Simulation summary

Rb3TeF (Pm-3m), +3% biaxial strain in the (001) plane, other dimensions held
functional: PBEsol
theoretical band gap: 1.90 eV

RbKTl2Br2Cl2 (P2/m)
functional: PBEsol
theoretical band gap: 3.16 eV

Ti5Cu (Cmmm)
functional: HISS
theoretical band gap: 0.00 eV

wurtsalt ZnZrN2
functional: HSE06
theoretical band gap: 3.15 eV

Ba2ZrNbO6 (Fm-3m), at 4 GPa
functional: HSE06
theoretical band gap: 0.00 eV

HfGeS4 (I41/a)
functional: AM05
remark: doubtful: the gap is so narrow that the bands may be crossed or inverted
theoretical band gap: 0.04 eV

TiHf2Ga (P4/mmm), with the lattice vectors of TiNb2Ga
functional: HSE06
theoretical band gap: 0.00 eV

MgS (R3m)
functional: DD-RSH-CAM
theoretical band gap: 5.52 eV

MgCd2BeS4 (Pm)
functional: HSE06
theoretical band gap: 3.05 eV

roquesite (CuInS2), +3% biaxial strain in (001), no Poisson relaxation
functional: SOGGA
theoretical band gap: 0.00 eV
measured: unstrained CuInS2 (chalcopyrite, I-42d): band gap = 1.55 eV (single crystal, 4.2 K, photoluminescence)

RuRh3 (Pm-3m)
functional: HSE06
theoretical band gap: 0.00 eV

RbBeCl3 (Cmc21)
functional: HSE06
theoretical band gap: 6.70 eV

NiBiIn4 (P4/mmm)
functional: LDA
theoretical band gap: 0.00 eV

SrAlF6 (Fm-3m)
functional: OFR2
theoretical band gap: 0.00 eV

CsKSbH (P3m1)
functional: B1WC
theoretical band gap: 1.86 eV

GeSi2 (I-4m2)
functional: TASK
theoretical band gap: 1.01 eV

NbRh2Al (P4/mmm)
functional: r2SCAN+rVV10
theoretical band gap: 0.00 eV

SiGe5P6 (Cm)
functional: HSE06+D3(BJ)
theoretical band gap: 0.00 eV

Sn3GeSi6 (R3m), shear strain of +3.38% between the [0001] and [11-20] directions
functional: optB88-vdW
theoretical band gap: 0.00 eV

Zr2GaC (P63/mmc)
functional: HSEsol
theoretical band gap: 0.00 eV

AgPt5 (P4/mmm), with the lattice vectors of AgAl5
functional: HSE06
theoretical band gap: 0.00 eV

MnCo (Pm-3m), +2.4% biaxial strain in the (110) plane
functional: HSE06
theoretical band gap: 0.00 eV

ZrSe2 (R-3m)
functional: r2SCAN+rVV10
theoretical band gap: 0.55 eV
measured: ZrSe2 (P-3m1): optical gap = 1.2 eV (nominal composition, actually Se-deficient, optical measurements)

Y4S5Te (C2/m), with the lattice vectors of Bi4S5Te
functional: HSE06
theoretical band gap: 1.32 eV

Ti2Sn3S10 (P-3m1)
functional: vdW-DF3-opt1
theoretical band gap: 0.35 eV

MgTe (P4/nmm)
functional: DD-r2SCANH
theoretical band gap: 3.12 eV
measured: MgTe (phase not stated): band gap = 3.6 eV

ZnGeN2 (I-42d)
functional: PBE0
theoretical band gap: 3.69 eV
measured: ZnGeN2 (Pna21): band gap = 3.4 eV (photoluminescence)

Ge5Si3 (Pm), (001) plane strained biaxially by +1.2%
functional: WC
theoretical band gap: 0.15 eV

Rh2Ni2Mg3In (Fmmm), +3% biaxial strain in (100), no Poisson relaxation
functional: HSE03
theoretical band gap: 0.00 eV

Cu4Zn2Al (I4/mmm)
functional: HSE06
theoretical band gap: 0.00 eV

CaPN (P21/m)
functional: PBE0
theoretical band gap: 0.20 eV

HfMnGa (I4mm)
functional: PBEsol+DMFT
theoretical band gap: 0.00 eV